DFT results

Task: estimate the r²SCAN result for Zn5MgS4Se2 (P3m1).
Answer: calculated minimum direct energy gap 2.204 eV

Q: What does HSE06 give for cobalt oxyfluoride (P4_12_12) (moments alternating up-down-up-down) (remark: doubtful)?
A: The calculated minimum direct energy gap is 1.571 eV.

Q: What does r²SCAN0 give for strontium metasilicate (Pm-3m) (-1% isotropic strain within the (001) plane)?
A: The calculated minimum direct energy gap is 7.168 eV, the E(ε) − E(0) is 2.614 meV/atom and the average of the two in-plane principal stresses (tension taken as positive) is -4.093 GPa.

Q: What does HSE06 give for Cd2GeSiN4 (I-42m) (constrained to the Zn2GeSiN4 lattice)?
A: The calculated minimum direct energy gap is 2.709 eV.

Q: What does EV93 give for yttrium oxytelluride (I4/mmm) (+1% isotropic strain within the (110) plane)?
A: The calculated minimum direct energy gap is 2.406 eV.

Task: estimate the BLYP result for AlScAg2S2Te2 (C2).
Answer: calculated minimum direct energy gap 1.467 eV

Q: What does HSE06 give for Zn4LiAs3 (R-3m)?
A: The calculated minimum direct energy gap is 0.844 eV.

Q: What does HSE06 give for Cu2TlCsBr4 (I222) (remark: doubtful: this method may have relaxed the cell to another structure than the given one)?
A: The calculated minimum direct energy gap is 4.168 eV.

Q: What does HSE06 give for SrZnO2 (R-3m) (-1% biaxial strain in the (10-10) plane)?
A: The calculated minimum direct energy gap is 4.448 eV, the hole effective mass (harmonic mean over directions) is 1.357 m0, the E(ε) − E(0) is 1.863 meV/atom and the average of the two in-plane principal stresses (tension taken as positive) is -1.450 GPa.
As measured, SrZnO2 (Pnma) has a band gap of 3.95 eV (nanostructure, optical absorption edge).

Q: What does r²SCANh give for carbon disulfide (P4_2/mnm) (external pressure of 0.5 GPa)?
A: The calculated minimum direct energy gap is 3.637 eV.

Task: estimate the rev-vdW-DF2 result for GeIBr2 (C2/m) (external pressure of 3 GPa).
Answer: calculated minimum direct energy gap 1.762 eV

Q: What does HSE06 give for SnPb2Si13 (P-42m)?
A: The calculated minimum direct energy gap is 0.279 eV.

Q: What does RS-DDH give for Ta2SrSb2O11 (Cm)?
A: The calculated minimum direct energy gap is 4.448 eV.

Task: estimate the r²SCAN result for Cs2HI (P4/mbm) (+0.5% isotropic strain within the (001) plane).
Answer: calculated minimum direct energy gap 3.397 eV

Q: What does r²SCAN give for Ga2Se3S2 (Cm)?
A: The calculated minimum direct energy gap is 2.271 eV.

Q: What does r²SCAN give for Hf2Li4Se5S (Pm)?
A: The calculated minimum direct energy gap is 1.228 eV.

Q: What does HSE06 give for ScInB2N4 (I-42m)?
A: The calculated minimum direct energy gap is 3.522 eV, the isotropic shear modulus μ (Hill approximation) is 68.27 GPa, the E_VRH is 186.1 GPa, the C11 is 300.8 GPa, the C12 is 176.1 GPa and the C13 is 157.0 GPa.

Q: What does LDA give for Ni2Pt3Ti5Ge5 (C2) (external pressure of 15 GPa)?
A: The calculated minimum direct energy gap is 0.894 eV.

Task: estimate the HSE06 result for SnBa6O8 (Fm-3m) (-1.5% isotropic strain within the (001) plane).
Answer: calculated minimum direct energy gap 2.866 eV and average of the two in-plane principal stresses (tension taken as positive) -2.392 GPa

Task: estimate the r²SCAN0 result for VNbK2S4 (P-6m2).
Answer: calculated minimum direct energy gap 1.315 eV

Task: estimate the TM result for Cd5S4Se (I4/m).
Answer: calculated minimum direct energy gap 0.730 eV

Task: estimate the HSE06 result for Mg2LuSbO6 (R3) (on the lattice of Mg2ScSbO6).
Answer: calculated minimum direct energy gap 5.715 eV and hole effective mass (harmonic mean over directions) 2.655 m0

Q: What does HSE06 give for aluminum titanate (Pnnm) (+3% isotropic strain within the (010) plane)?
A: The calculated minimum direct energy gap is 5.541 eV and the average of the two in-plane principal stresses (tension taken as positive) is 7.994 GPa.

Q: What does RS-DDH give for C6H9GaF3NO (P2_1/c)?
A: The calculated minimum direct energy gap is 6.587 eV.

Q: What does HSE06 give for BiAlRbH (P3m1)?
A: The calculated minimum direct energy gap is 1.220 eV.

Q: What does vdW-DF3-opt2 give for C4H7I2NTe2 (Cc)?
A: The calculated minimum direct energy gap is 1.727 eV.

Q: What does DD-r²SCANH+SOC give for Au2RbPSe4 (I222) (+0.75% isotropic strain within the (001) plane)?
A: The calculated minimum direct energy gap is 2.731 eV.

Task: estimate the WC result for AlLaBaO4 (I4mm).
Answer: calculated minimum direct energy gap 2.751 eV

Task: estimate the HSE06 result for Rh4As4Te3Se (R3).
Answer: calculated minimum direct energy gap 1.538 eV and hole effective mass (harmonic mean over directions) 0.262 m0

Q: What does HSE06 give for NaBaZnBi (F-43m) (on the lattice of NaBaHgBi)?
A: The calculated minimum direct energy gap is 0.947 eV.

Q: What does r²SCAN+D3(BJ) give for COSe (R3m) (constrained to the COS lattice)?
A: The calculated minimum direct energy gap is 4.290 eV.

Q: What does HSEsol give for LiYbTe2 (R-3m) (remark: 4f levels left out)?
A: The calculated minimum direct energy gap is 2.982 eV.